| compound | symmetry | system | method | remark | result | expt. |
|---|---|---|---|---|---|---|
| CaSc2Ni3 | P4/mmm | - | PBEsol | - | density of states within about 0.2 eV of the Fermi level 0.666 states/eV per atom | - |
| Al5B2P2N5 | R3m | - | LDA | - | density of states within about 0.4 eV of the Fermi level 0.104 states/eV per atom | - |
| Cr2Pt3 | I4/mmm | - | PET-OMat-S (machine-learned potential) | without LO-TO splitting | highest zone-center phonon frequency 277 cm-1 | - |
| AuAg5 | P-62m | - | PBEsol | - | density of states within about 0.2 eV of the Fermi level 0.291 states/eV per atom; Drude plasma energy (mean over directions) 8.122 eV; Drude plasma energy (in the basal plane) 8.092 eV; Drude plasma energy (along c) 8.181 eV; resistivity times mean free path, ρλ (mean over directions) 9.363 10⁻¹⁶ Ω m²; resistivity times mean free path, ρλ (in the basal plane) 9.270 10⁻¹⁶ Ω m² | - |
| Ti2WNi | P4/mmm | - | PBEsol | - | elastic constant C13 126.8 GPa; elastic constant C33 278.5 GPa; elastic constant C44 64.09 GPa; Drude plasma energy (mean over directions) 4.796 eV; Drude plasma energy (in the basal plane) 5.135 eV; Drude plasma energy (along c) 4.034 eV | - |
| beta-Ga2O3 | - | - | PET-OMAD-S (machine-learned potential) | - | volume 10.6 Å³/atom | volume = 10.44 Å³/atom (273 K, diffraction) |
| Ir8PdPt | P4/m | - | r²SCAN | - | volume 14.4 Å³/atom | - |
| ordered Ba0.5Ca0.5I2 | Cmmm | - | PBEsol | - | volume 47.4 Å³/atom | - |
| K2LiF3 | C2/c | - | PBEsol | - | shear modulus (Hill average) 18.17 GPa; Young's modulus (Hill average) 45.69 GPa; highest zone-centre vibration of the computed cell 402.0 cm⁻¹; Poisson's ratio (Hill average) 0.257; longitudinal speed of sound in a polycrystal 4.717 km/s; transverse speed of sound in a polycrystal 2.696 km/s | - |
| Ba2TiSnO6 | Fm-3m | - | MS2 | - | volume 13.4 Å³/atom | - |
| PdInO2 | R-3m | - | PBEsol | - | elastic Debye temperature 335.4 K | - |
| CdZn4Se2Te3 | R3m | +2% uniaxial strain along [1-100] | PBEsol | - | lowest optical phonon at the zone centre (negative if imaginary) 24.87 cm⁻¹ | - |
| ordered In0.6Ga0.4As | R3m | +1.5% (0001) biaxial strain | r²SCAN | - | lattice constant a 4.259 Å; lattice constant c 51.14 Å; density 5.323 g/cm³; mean distance to the nearest neighbour 2.544 Å; shortest distance from As to its first shell of neighbours 2.453 Å; longest distance from As to its first shell of neighbours 2.648 Å | - |
| K5AuO2Se | P4/mmm | - | PBEsol | - | formation energy -1.08 eV/atom | - |
| Ru2CoNi2 | C2/m | - | HSE06 | doubtful: the cell isn't fully relaxed | net magnetic moment 0.92 μB/atom | - |
| Al4PAsSb2 | Pmm2 | - | PBEsol | - | formation energy -0.26 eV/atom | - |
| Cs3RbLi2P2 | Pm | uniaxially strained by +1.5% along [100] | PBEsol | doubtful | mean electronic relative permittivity 6.466; long-wavelength refractive index (mean over directions) 2.543 | - |
| CuAgCdGeS3Se | P1 | - | PET-OMat-S (machine-learned potential) | - | formation energy -0.36 eV/atom | - |
| TlSnCl3 | R-3 | - | MVS | - | hole mass (harmonic mean over directions) 1.498 m_e | - |
| IrBiS | P213 | - | vdW-DF3-opt1 | - | volume 19.6 Å³/atom | - |
| Cd5Cu | P4/mmm | with the lattice vectors of Au5Cu | MS-PBEl | - | density of states within about 0.2 eV of the Fermi level 0.293 states/eV per atom | - |
| Ca3Cu2 | Immm | - | AM05 | - | formation energy 0.00 eV/atom | - |
| VFeCoAl | F-43m | - | LDA | - | net magnetic moment 0.16 μB/atom | - |
| ZnHfO3 | R3c | - | r²SCAN | - | elastic constant C13 120.7 GPa; elastic constant C33 260.8 GPa; elastic constant C44 82.78 GPa; Poisson's ratio (Hill average) 0.303; longitudinal speed of sound in a polycrystal 5.925 km/s; transverse speed of sound in a polycrystal 3.148 km/s | - |